{"compound": "bcc W(1 1 0)", "system": "slab thickness = 11.2 Å", "lab value": "work function 5.26 eV ((110) face, microstructure of 110 faces, surface ionization of sodium)", "method": "DFT-PBEsol", "work function [eV]": 4.86}
{"compound": "AuLiAsCl(0 1 0)", "space_group": "Pmmn", "system": "slab thickness = 9.5 Å", "method": "PBE+D3(BJ)", "work function [eV]": 4.58}
{"compound": "TiNbN2", "space_group": "P-6m2", "system": "(11-20) surface, 8.7 Å film", "method": "DFT-PBEsol", "work function [eV]": 3.98}
{"compound": "ZrSnS2Se2", "space_group": "Pm", "system": "sheet, 3 layers", "method": "PBE+D3(BJ)", "remark": "doubtful", "work function [eV]": 6.01}
{"compound": "TaHfO4(11-20)", "space_group": "R-3m", "system": "slab thickness = 7.1 Å", "method": "PW91", "work function [eV]": 2.93}
{"compound": "ordered W0.5Mo0.5Te2", "space_group": "Pmn2_1", "system": "freestanding sheet, 2 ML", "method": "PBE+D3(BJ)", "work function [eV]": 4.38}
{"compound": "Co2CaAs2", "system": "(101)-cut slab, ~11 Å thick, indexed on the ordered crystal's axes", "method": "DFT-PBEsol", "work function [eV]": 4.60}
{"compound": "IrSbS(1 0 0)", "space_group": "Pmn2_1", "system": "slab thickness = 5.8 Å", "method": "DFT (LDA)", "work function [eV]": 5.17}
{"compound": "AlCo(10-10)", "space_group": "R-3m", "system": "slab thickness = 4.6 Å", "method": "revPBE", "work function [eV]": 3.98}
{"compound": "PtSnS2Se2", "system": "bismuth-for-selenium substitution in a sheet, x_Bi = 12.5%", "method": "DFT-PBEsol", "remark": "doubtful", "work function [eV]": 5.72}
{"compound": "NiMnTe2", "space_group": "R3m", "system": "freestanding sheet, 1-layer", "method": "rev-vdW-DF2", "remark": "doubtful", "work function [eV]": 4.52}
{"compound": "Al2Cu3(0 0 1)", "space_group": "C2/m", "system": "slab thickness = 10.3 Å", "method": "DFT (r2SCAN)", "work function [eV]": 4.45}
{"compound": "WTe2", "system": "iodine-for-tellurium substitution in a sheet, doped with 4.17% iodine, biaxially strained in-plane by +2%", "method": "DFT-PBEsol", "remark": "doubtful", "work function [eV]": 3.76}
{"compound": "rock-salt ScS", "space_group": "Fm-3m", "system": "(110) surface, 3.6 Å film", "method": "optB86b-vdW", "work function [eV]": 3.27}
{"compound": "MoTiSi2(1 0 0)", "space_group": "Pmn2_1", "system": "slab thickness = 7.9 Å", "method": "DFT-PBE", "work function [eV]": 4.28}
{"compound": "alpha-WSi2(0 0 1)", "system": "slab thickness = 11.7 Å", "lab value": "WSi2 (I4/mmm): work function 4.7 eV (300 K)", "method": "DFT-PBEsol", "work function [eV]": 4.52}
{"compound": "TaWGe4", "space_group": "Cmmm", "system": "(100) surface, 7.1 Å film", "method": "WC", "work function [eV]": 4.28}
{"compound": "ThCr2Si2-type Ir2LaSi2(1 0 0)", "system": "slab thickness = 4.1 Å", "method": "DFT-PBEsol", "work function [eV]": 4.15}
{"compound": "3R-TaS2", "system": "freestanding sheet, 2 ML", "lab value": "TaS2 (P63/mmc): work function 5.6 eV", "method": "PBE+D3(BJ)", "work function [eV]": 5.95}
{"compound": "ordered W0.25Mo0.75Se0.5Te1.5", "system": "neutral antisite tungsten on the tellurium sublattice (site 3 of 6) in a sheet, simulation box of 24 atoms", "method": "DFT (r2SCAN)", "remark": "doubtful", "work function [eV]": 4.90}
{"compound": "epsilon-FeSi-type NiSi(0 0 1)", "system": "slab thickness = 8.9 Å", "lab value": "NiSi (Pnma): work function 4.84 eV (approximate value)", "method": "DFT (r2SCAN)", "work function [eV]": 4.80}
{"compound": "CoPt", "space_group": "R-3m", "system": "(11-20) surface, 9.3 Å film", "method": "DFT (LDA)", "work function [eV]": 5.10}
{"compound": "NiFeB2(0 1 0)", "space_group": "Amm2", "system": "slab thickness = 8.7 Å", "method": "DFT-PBE", "work function [eV]": 4.63}
{"compound": "ordered Ta0.5Nb0.5As0.5P0.5(0 1 0)", "space_group": "Imm2", "system": "slab thickness = 5.1 Å", "method": "DFT-PBE", "work function [eV]": 4.52}